hexagonal zinc metatitanate; r²SCAN; lattice constant a 5.071 Å; lattice constant c 13.87 Å; density 5.199 g/cm³; mean distance to the nearest neighbour 1.900 Å; shortest distance between two atoms 1.871 Å [experimental value: a = 5.078, c = 13.924 Å (single crystal, single-crystal X-ray diffraction), density 5.16 g/cm³]
Bi<sub>2</sub>Sb<sub>2</sub>S<sub>3</sub>Te<sub>3</sub> (Cm, No. 8), nanosheet, number of layers: 2; PBE+D3(BJ); ionization potential 5.07 eV
Ba<sub>3</sub>LaAs<sub>2</sub> (Immm, No. 71), (100) surface, t<sub>film</sub> = 4.7 Å; GGA-PBEsol; density of states within about 0.2 eV of the Fermi level 1.538 states/eV per atom
In<sub>6</sub>P<sub>5</sub>As (C222, No. 21), germanium dopant on a phosphorus site (site 1 of 3), with 10% germanium; LDA (remark: doubtful); net spin moment of the cell 0.001 μB; largest spin moment on one atom 0.000 μB
CuGaSSe (Cc, No. 9), (010) surface, t<sub>film</sub> = 3.9 Å; GGA-PBE; electron affinity 3.68 eV
CoNiSi<sub>2</sub>, film, in (110) orientation,, t<sub>film</sub> ≈ 9 Å, surface ∥ parent {110}_tet, Cu replacing the outermost Co; GGA-PBE; mean distance to the nearest neighbour 2.322 Å; height between the outermost atoms 7.061 Å; distance from a replaced site to the nearest atom of the rest of the film 2.337 Å
Ca2Sn (Pnma); GGA-PBE; volume 31.8 Å³/atom
ordered CdS<sub>0.5</sub>Se<sub>0.5</sub> (P3m1, No. 156), neutral cadmium-site vacancy (site 2 of 6), 36-atom simulation cell, with respect to the elemental phases; BLYP (remark: doubtful: it includes the strain energy of another functional's geometry); formation energy 3.25 eV
Mg<sub>3</sub>H<sub>2</sub>Cl<sub>4</sub> (I4/mmm, No. 139); GGA-PBE; hole mass (harmonic mean over directions) 0.916 m_e
GeSiO4 (Pmn21), (100) surface, 5.6 Å film; rigid-ion Morse (force field); surface energy 1.26 J/m2
Rb<sub>2</sub>FCl (Pma2, No. 28); GGA-PBE; lattice constant a 6.301 Å; lattice constant b 6.451 Å; lattice constant c 6.505 Å; density 2.831 g/cm³; mean distance to the nearest neighbour 2.856 Å; mean distance from Rb to its nearest neighbour 2.757 Å
cesium iodide, film, in (001) orientation,, approximately 8 Å thick, with Tl on the outermost Cs sites; r²SCAN; electron affinity 2.54 eV